DFT results

Calculations on RbCaF3 [Pm-3m] with MS2 yield an E_f of -3.4 eV per atom.
With r2SCAN+rVV10, we obtain for D022 NbAl3 [I4/mmm] an E_f of -0.5 eV per atom.
With BEEF-vdW, with its ensemble's spread, we obtain for B2 ScPt [Pm-3m] an E_f of -1.2 eV per atom. In the lab, it shows a formation enthalpy of -209.6 kJ/mol.
With PBEsol, we obtain for orthorhombic K3S4Sb an E_f of -0.9 eV per atom.
With r2SCAN+U, corrected for spin-orbit coupling, we obtain for BiMnO3 [C2/c] an E_f of -1.6 eV per atom.
With MS2, we obtain for GeIn2Na2Se6 [No. 9] an E_f of -0.7 eV per atom.
Calculations on La4FeSb2S10 [Pbcm] with r2SCAN+rVV10, corrected for spin-orbit coupling yield an E_f of -1.7 eV per atom.
With HSE06, we obtain for BaMn2Sb2 [No. 139] an E_f of -0.8 eV per atom.
With r2SCAN, we obtain for Cu3K3S7Th2 [No. 63] an E_f of -1.5 eV per atom.
With PBEsol, we obtain for Al2Co3O12Si3 garnet an E_f of -2.2 eV per atom.
With PBEsol, we obtain for siderite (FeCO3) [R-3c] an E_f of -1.2 eV per atom. In the lab, it shows a formation enthalpy of -762 kJ/mol (298.15 K, Holland-Powell assessment of calorimetry and phase equilibria).
Calculations on Pt3Ta [No. 11] with HSEsol yield an E_f of -0.9 eV per atom.
With HSE06, we obtain for alamosite (O3PbSi) an E_f of -2.2 eV per atom. In experiments on it, the formation enthalpy is -273.83 kcal/mol (alamosite).
With RPA, we obtain for Heusler Co2TiSn [Fm-3m] (on the r2SCAN structure) (remark: from ferromagnetic hcp Co, hcp Ti and white Sn) an E_f of -0.4 eV per atom. Experimentally, it has a formation enthalpy of -154 kJ/mol (powder, 298 K, high-temperature direct synthesis calorimetry).
With HSE06+D3, we obtain for Mo3O8Zn2 [No. 186] an E_f of -1.8 eV per atom.
Calculations on CrF3 [No. 167] with PBE+D3 (remark: D3 may have made this false) yield an E_f of -2.7 eV per atom. In experiments on it, the formation enthalpy is -1159 kJ/mol (298 K).
Calculations on 1T-ZrSe2 [P-3m1] with r2SCAN+rVV10 yield an E_f of -1.6 eV per atom.
With PBE+D3, we obtain for Ni2HfGa [Fm-3m] an E_f of -0.6 eV per atom.
With LDA, we obtain for MoF5 [C2/m] an E_f of -2.6 eV per atom. In the lab, it shows a formation enthalpy of -1387 kJ/mol (alkaline hydrolysis calorimetry).
Calculations on B2 GaNi [No. 221] with rVV10 yield an E_f of -0.3 eV per atom. Experiment gives it a formation enthalpy of -89.81 kJ/mol (powder, 298 K, direct synthesis calorimetry).
Calculations on Magnéli phase O9V5 with RPBE yield an E_f of -2.2 eV per atom. In experiments on it, the formation enthalpy is -3380.4 kJ/mol (298 K).
With r2SCAN+U, we obtain for CrCuO2 [No. 166] an E_f of -1.7 eV per atom. Experiment gives it a formation enthalpy of -670.8 kJ/mol (delafossite 3R, powder, 298 K, third-law analysis of literature emf data with measured heat capacity).
Calculations on full-Heusler Co2MnSi with r2SCANh yield an E_f of -0.4 eV per atom. Experimentally, Co2MnSi (Fm-3m) has a formation enthalpy of -169 kJ/mol (at 298 K, by direct synthesis calorimetry).
Calculations on Tl4CdI6 [P4/mnc] with HSEsol yield an E_f of -0.7 eV per atom.